{"formula": "Be2ZnTe3", "sg": "No. 44", "xc": "HSE06+D3", "formation energy [eV/atom]": -0.47}
{"formula": "SnIn2CaN4", "sg": "No. 121", "xc": "HSE06", "theoretical band gap Eg [eV]": 1.44}
{"formula": "Li3MnSbO6", "sg": "C2", "case": "element: Li", "xc": "r2SCAN+U", "Eb of the most loosely bound Li atom [eV]": 5.17, "deinsertion voltage for the most easily removed lithium atom [V]": 5.17, "negative of the relaxation volume of the lowest-energy Li vacancy [Å^3]": -2.2, "net magnetic moment of the cell with one Li atom removed relative to the pristine cell [Bohr magnetons]": 1}
{"formula": "B10F12", "sg": "No. 88", "xc": "r2SCAN+rVV10", "B0 [GPa]": 17}
{"formula": "MgTi4Co5", "sg": "P4/mmm", "case": "(105) surface", "xc": "r2SCAN", "work function [eV]": 4.26}
{"formula": "Mn3SnC", "sg": "Pm-3m", "xc": "r2SCAN+DMFT at 600 K with a fixed double counting", "magnetic-ion character at the poorer band edge in DMFT, set to 0 if gapless or if a wide band determines the gap [%]": 0.00, "site-averaged persistent magnetic moment μ_Mn in DMFT [Bohr magnetons]": 2.35}
{"formula": "GaLiSi2O6", "sg": "No. 15", "xc": "derived from r2SCAN and from the RPA on formation and cohesion (on r2SCAN's orbitals)", "shift in formation energy E_f on going from DFT to RPA [eV/atom]": -0.05}
{"formula": "Be2MgTe3", "sg": "No. 36", "xc": "r2SCAN", "formation energy [eV/atom]": -0.63}
{"formula": "Ti2CN", "sg": "No. 123", "xc": "r2SCAN", "mass density [g/cm³]": 5.17, "ΔE vs. competing phases [meV atom⁻¹]": 6, "energy of cohesion [eV/atom]": 6.94, "density of states at the Fermi energy [per eV per atom]": 0.31}
{"formula": "cubic Na3PSe4", "sg": "No. 217", "xc": "r2SCAN+rVV10", "volume [Å3/atom]": 23.8}
{"formula": "AlOs5Hf4", "sg": "No. 123", "xc": "r2SCAN", "modulus of elasticity in shear [GPa]": 125, "Young's modulus of elasticity [GPa]": 319}
{"formula": "CrCsN2", "sg": "No. 227", "case": "(331) surface", "xc": "r2SCAN", "work function [eV]": 1.98}
{"formula": "NaAlO2", "sg": "Fd-3m", "xc": "r2SCAN", "B0 [GPa]": 99}
{"formula": "Mo3CsSe3", "sg": "No. 176", "xc": "r2SCAN", "B0 [GPa]": 31}
{"formula": "CrTe3", "sg": "No. 14", "xc": "r2SCAN", "modulus of elasticity in shear [GPa]": 12, "Young's modulus of elasticity [GPa]": 29}
{"formula": "MgSiF6", "sg": "No. 148", "xc": "the RPA on formation and cohesion (on r2SCAN's orbitals)", "random-phase-approximation (RPA) formation energy [eV/atom]": -3.57, "cohesive energy E_coh from ACFDT-RPA [eV/atom]": 4.84}
{"formula": "Cr5SiB2", "sg": "No. 140", "xc": "r2SCAN", "formation energy [eV/atom]": -0.27}
{"formula": "LaCo4B", "sg": "P6/mmm", "case": "(0001) surface", "xc": "r2SCAN", "specific surface energy [J/m^2]": 1.80}
{"formula": "MoTaCa2O6", "sg": "No. 11", "xc": "r2SCAN+U", "max. atomic moment [Bohr magnetons]": 1.62, "volume magnetization μ0M [T]": 0.00, "magnetic energy difference ΔE = E_other − EFM (lowest-energy other order) [meV per magnetic atom]": -53}
{"formula": "NbAlSr2O6", "sg": "No. 225", "case": "(311) surface", "xc": "r2SCAN", "specific surface energy [J/m^2]": 1.39}
{"formula": "Pd2SrAs2", "sg": "No. 139", "xc": "r2SCAN+rVV10", "volume [Å3/atom]": 19.6}
{"formula": "NaBaBS3", "sg": "P21/c", "case": "(001) surface", "xc": "r2SCAN+rVV10", "specific surface energy [J/m^2]": 0.46}
{"formula": "Li3CuCO7P", "sg": "No. 11", "xc": "r2SCAN+U", "formation energy [eV/atom]": -2.08}
{"formula": "paraelectric NbLiO3", "sg": "No. 167", "xc": "HSE06", "theoretical smallest valence-to-conduction band separation at the same k-point [eV]": 4.05, "theoretical electronic band gap Eg with SOC included [eV]": 3.94, "experimental value": "NbLiO3 (R3c): smallest direct gap 4.12 eV (optical absorption); NbLiO3 (trigonal, R3c): band gap 4.0 eV"}